Computed values

r2SCAN meta-GGA gives SrRb$_{2}$P$_{2}$O$_{7}$ in #15 a bulk/shear modulus ratio of 2.00, a longitudinal wave velocity of 4.57 km/s, a transverse acoustic velocity of 2.50 km/s, a Debye sound velocity v$_{D}$ of 2.79 km/s, a Debye temp. of 328 K and a κ$_{ph}$,min of 0.83 W/(m K).

r2SCAN meta-GGA predicts that Ir$_{2}$WTa in #51 has an unscreened Drude plasma frequency ħω_p of 6.24 eV, a lowest of the three principal unscreened plasma energies of 5.69 eV, a lowest-energy plasmon of 14.07 eV, a solar absorptance of an opaque sample of 41 %, a luminous transmittance T$_{lum}$ for a 10 nm thin film of 18 % and a spectral width of the hyperbolic regime of 0.00 eV.

r2SCAN+U+rVV10 gives CrRb$_{2}$Br$_{6}$ in #225 a Rb-site V$_{zz}$ of 0.00 ×10²¹ V/m², a Cr-site V$_{zz}$ of -0.01 ×10²¹ V/m², a Br-site V$_{zz}$ of 13.3 ×10²¹ V/m², an asymmetry parameter η of the Br EFG tensor of 0.00, a modulus of the bromine nuclear quadrupole coupling e²Qq/h of 99.0 MHz and a highest-frequency Br NQR line of 49.5 MHz.

r2SCAN with spin–orbit coupling gives Ca3(SeO3)2Cl2 in C2 a valence-band spin splitting of 0.00 meV and a spin-orbit-induced spin splitting in the conduction band of 3 meV.

r2SCAN meta-GGA gives PdPt9Al2 in P4/mmm a Re ε$_{r}$ at 633 nm wavelength of -8.7 and an ε″(633 nm) of 26.

r2SCAN meta-GGA gives Ni$_{3}$Sc$_{2}$ in #71 a C$_{abs}$/V of a small sphere in water (400–700 nm) of 15 μm²/μm³ and a C$_{abs}$/V of a small sphere in water (700–1350 nm) of 4.7 μm²/μm³.

r2SCAN+rVV10 predicts that C14H10ClP in P21 has a nearest-neighbour C–H distance of 1.08 Å, a nearest-neighbour C–C distance of 1.38 Å, a nearest-neighbour C–P distance of 1.89 Å and a nearest-neighbour P–Cl distance of 2.10 Å.

r2SCAN+U predicts that MnH2Se2O8 in P21/c has a conduction-band effective mass of 0.59 m_0.

r2SCAN meta-GGA gives Sn$_{6}$Ru$_{4}$Ca in #121 an average imaginary part of the interband relative permittivity (800–2500 nm) of 18.

r2SCAN meta-GGA gives Ga$_{4}$Co$_{8}$Fe$_{3}$Sc in #166 a ρ × λ (worst axis) of 18.7 ×10⁻¹⁶ Ω m² and a degree of transport spin polarisation of 85 %.

r2SCAN meta-GGA gives Ti3Pt4Zn2 in C2/m a ρ × λ (worst axis) of 21.1 ×10⁻¹⁶ Ω m².

r2SCAN meta-GGA predicts that YScIn2O6 in R3 has a stiffness matrix element C$_{11}$ of 285 GPa, a stiffness matrix element C$_{12}$ of 153 GPa, a stiffness matrix element C$_{13}$ of 114 GPa, a stiffness matrix element C$_{33}$ of 218 GPa, a stiffness matrix element C$_{44}$ of 68.1 GPa and a stiffness matrix element C$_{14}$ of 6.6 GPa.

r2SCAN meta-GGA gives SnAuPd$_{3}$ in #15 an absorptive part of the interband relative permittivity at 0.5 eV of 50, an absorptive part of the interband relative permittivity at 0.75 eV of 26, an absorptive part of the interband relative permittivity at 1 eV of 18, an absorptive part of the interband relative permittivity at 1.25 eV of 18, an absorptive part of the interband relative permittivity at 1.5 eV of 16 and an absorptive part of the interband relative permittivity at 2 eV of 14.

r2SCAN meta-GGA predicts that LaCeSbO2 in I4mm has a D(E$_{F}$) with spin-orbit interaction of 0.48 per eV per atom.

r2SCAN meta-GGA gives GdAu2In in Fm-3m a Gd 5d orbital occupancy per atom of 2.3, a DOS-weighted average of E − E$_{F}$ over occupied Gd 5d states of -3.01 eV, a Gd 4f orbital occupancy per atom of 7.1, a DOS-weighted average of E − E$_{F}$ over occupied Gd 4f states of -5.55 eV, an Au 5d orbital occupancy per atom of 9.6 and a DOS-weighted average of E − E$_{F}$ over occupied Au 5d states of -4.77 eV.

r2SCAN+rVV10 predicts that YbOBr in P4/nmm has a ∂E$_{g}$/∂p of -2.5 meV/GPa, a calculated band-gap deformation potential dE_g/d ln V of 0.07 eV, a calculated V(∂E$_{g}$^dir/∂V) of 0.06 eV, a logarithmic volume derivative of the magnetic moment of 0.00 and an inverse volume compressibility of 29.5 GPa.

r2SCAN meta-GGA predicts that V6MoCr5 in Cmmm has a ρ × λ (worst axis) of 8.88 ×10⁻¹⁶ Ω m² and a degree of transport spin polarisation of -11 %.

r2SCAN+U+rVV10 predicts that MnLiKI$_{4}$ in #82 has a mean Mn spin moment together with the spin it induces in its surroundings of 5 μB.

r2SCAN+rVV10 predicts that Fe$_{2}$K$_{3}$Se$_{4}$ in #62 has a mean atomic volume of 27.4 Å³/atom. As measured, Fe2K3Se4 (Pnma) has a volume of 28.14 Å³/atom (diffraction).

r2SCAN meta-GGA gives VIr2Pt in Ama2 a D(E$_{F}$) with spin-orbit interaction of 0.65 per eV per atom and a cohesive energy E$_{c}$ including the spin-orbit interaction of 6.13 eV/atom.

r2SCAN meta-GGA gives Ce3PdPt2Sn3 in #189 a nearest-neighbour Pd–Sn distance of 2.82 Å, a nearest-neighbour Pt–Sn distance of 2.91 Å and a nearest-neighbour Ce–Pt distance of 3.10 Å.

r2SCAN+rVV10 predicts that C$_{16}$H$_{14}$O$_{2}$S in #2 has a nearest-neighbour C–H distance of 1.08 Å, a nearest-neighbour C–C distance of 1.37 Å, a nearest-neighbour C–O distance of 1.37 Å and a nearest-neighbour O–S distance of 1.50 Å.

r2SCAN meta-GGA predicts that In$_{4}$Au$_{3}$Sr in #123 has a C$_{abs}$/V of a small sphere in water (400–700 nm) of 18 μm²/μm³ and a C$_{abs}$/V of a small sphere in water (700–1350 nm) of 4.1 μm²/μm³.

r2SCAN meta-GGA predicts that LaGdZn6Si3 in P-6 has a mean net atomic charge of La from Bader analysis of 1.42 e, a mean net atomic charge of Gd from Bader analysis of 1.50 e, a mean net atomic charge of Zn from Bader analysis of -0.03 e and a mean net atomic charge of Si from Bader analysis of -0.92 e.